DFT results

monoclinic cupric oxide (C2/c, No. 15) by DFT (PBEsol) (remark: doubtful: it relaxed to a cell whose proportions differ from the given one's by over 8%) -> volume per atom 10.7 Å3/atom; vs experiment: volume = 10.13 Å³/atom (diffraction)
tetragonal Rh5HfY4 (P4/mmm, No. 123) by DFT (PBEsol) -> formation energy from the elements -0.83 eV atom⁻¹
tetragonal Au3AgPd20 (I4/mmm, No. 139), uniaxial [110] strain of +2.4% by HSE06 hybrid DFT (remark: doubtful: the differences between the cells may be largely numerical noise or rounding) -> mean density of states in a window of roughly ±0.4 eV centred on EF 0.986 states/eV per atom
Cr2NbWN4 (P3m1) by PET-OMat-S (machine-learned potential) -> B0 226 GPa
tetragonal Ni2ZrP2 (I4/mmm, No. 139) by WC -> volume per atom 12.9 Å3/atom
trigonal CrRbSe2O8 (P-3, No. 147), parallel (FM) spin order by PBE0-1/3 -> magnetic moment per atom 0.25 μB/atom
orthorhombic AlPd3Ag5 (Imm2, No. 44), +2.4% (010) biaxial strain by r2SCAN meta-GGA -> longest Al–neighbour distance in the first coordination sphere 2.996 Å, strain component in the direction normal to (010) -2.504 %
monoclinic Sr2PbO4 (strontium orthoplumbate) (P2_1/c, No. 14) by r2SCAN meta-GGA -> formation energy from the elements -2.19 eV atom⁻¹; vs experiment: Sr2PbO4 (Pbam): formation enthalpy = -1565 kJ/mol (powder, 298.15 K, isoperibol solution calorimetry in 6M HCl)
monoclinic Ge2Se5 (C2/m, No. 12) by DFT (PBEsol) (remark: doubtful: the gap is so narrow that the bands may be inverted) -> hole effective mass (harmonic mean over directions) 0.092 m_0
MgLa3Ru (Pm-3m), on the lattice of MgLa3Fe by r2SCAN meta-GGA -> mean NN distance 2.889 Å, mean Ru-site bond distance (CN = 6) 2.668 Å
tetragonal perovskite SRO (I4/mcm, No. 140), +1.2% (100) biaxial strain by vdW-DF-C09 -> mean density of states in a window of roughly ±0.2 eV centred on EF 0.578 states/eV per atom, spin polarization around the Fermi energy -15.72 %, largest local magnetic moment (spin contribution) 1.055 Bohr magnetons; vs experiment: unstrained SrRuO3 (perovskite, Pnma): ordered moment = 1.4 μB (for Ru, neutron diffraction)
CaH2 (Fm-3m) by r2SCAN meta-GGA -> median optical excitation energy 6.759 eV, E − E(P63/mmc) -35.14 meV per atom
Cr3FeCo4 (I4/mmm) by PET-OMat-S (machine-learned potential) -> B0 151 GPa
orthorhombic CoPtMo (Cmmm, No. 65) by r2SCAN meta-GGA -> volume per atom 13.6 Å3/atom
tetragonal CoPtSr2Si2 (P-4m2, No. 115), +0.8% (001) biaxial strain by HSE06 hybrid DFT -> mean density of states in a window of roughly ±0.2 eV centred on EF 0.270 states/eV per atom
tetragonal In2CuAgS4 (I-42m, No. 121) by N12 -> B0 66 GPa
cubic PtRhScMg (F-43m, No. 216) by r2SCAN meta-GGA -> C44 71.96 GPa, VRH Poisson's ratio 0.365, longitudinal wave velocity of the polycrystalline aggregate 4.579 km s⁻¹, polycrystalline transverse sound velocity 2.108 km s⁻¹, Debye temperature ΘD from the average sound velocity 280.6 K
paramontroseite vanadium dioxide, uniaxial [001] strain of +1% by r2SCAN meta-GGA -> lattice parameter a 9.237 Å, lattice constant b 2.832 Å, c 4.855 Å, calculated density 4.337 g cm⁻³, mean NN distance 1.846 Å, shortest center-to-vertex distance in the O coordination polyhedron 1.836 Å; vs experiment: VO2 (Pnma): a = 9.39, b = 2.93, c = 4.89 Å (diffraction, on the paper's own axes); unstrained VO2 (paramontroseite, orthorhombic, Pnma): density = 4 g/cm³
tetragonal LaKCl4 (P4/mmm, No. 123) by DFT (PBEsol) -> C33 40.78 GPa, C44 9.43 GPa, VRH Poisson's ratio 0.295, longitudinal wave velocity of the polycrystalline aggregate 3.985 km s⁻¹, polycrystalline transverse sound velocity 2.149 km s⁻¹, Debye temperature ΘD from the average sound velocity 234.8 K
orthorhombic barium disilicide, +1.5% (010) biaxial strain by B1WC -> theoretical minimum direct band gap 1.718 eV; vs experiment: BaSi2 (Pnma): smallest direct gap = 1.39 eV (film, 500 nm, 295 K, direct absorption edge from photocurrent spectrum)
tetragonal Cu4ZrMg2Ge (P4/mmm, No. 123) by HSE06 hybrid DFT -> lowest Γ-point phonon frequency excluding acoustic modes (imaginary reported as negative) 70.22 cm⁻¹
cubic La2Zr2O7 (lanthanum zirconate) (Fd-3m, No. 227), +2.4% (111) biaxial strain, out-of-plane dimension fixed by DFT (PBEsol) -> theoretical minimum direct band gap 3.881 eV
B-Ta2O5 (C2/c) by G0W0+BSE -> Eb (lowest direct exciton) 0.486 eV, energy of the first bright exciton 4.736 eV, RI at 589 nm (incl. excitons) 2.349; vs experiment: Ta2O5 (phase not stated): refractive index = 2.24 (single crystal, at 514.5 nm)
rhombohedral Al3In4N2Sb5 (R3m, No. 160) by PET-OMat-S (machine-learned potential) -> volume per atom 27.4 Å3/atom
triclinic ordered MgSn0.75Ge0.25As2 (P1, No. 1), uniaxial [001] strain of -1% by DFT (PBEsol) -> average electron effective mass 0.06 m_0
triclinic PdCo3Fe (P-1, No. 2), uniaxial [010] strain of +1% by EAM (force field) -> volume per atom 12.1 Å3/atom
rhombohedral RuLiS3 (R-3, No. 148) by MACE-MPA-0 (machine-learned potential) -> formation energy from the elements -0.46 eV atom⁻¹
monoclinic SbO2IF8 (P2_1/c, No. 14), at p = 6 GPa by r2SCAN+D3(BJ) (remark: without LO-TO splitting) -> top zone-centre optical mode 870 cm⁻¹
monoclinic BiGaS (C2/m, No. 12) by HSE06+D3 -> theoretical minimum direct band gap 0.776 eV
triclinic Ta6S (P-1, No. 2) by HISS -> volume per atom 17.4 Å3/atom; vs experiment: volume = 17.26 Å³/atom (diffraction)
tetragonal Ti2Sr2Sb2OF2 (I4/mmm, No. 139) by DFT (PBEsol) -> formation energy from the elements -2.30 eV atom⁻¹
rhombohedral Al2Zn3O6 (R3m, No. 160) by r2SCAN meta-GGA -> volume per atom 10.4 Å3/atom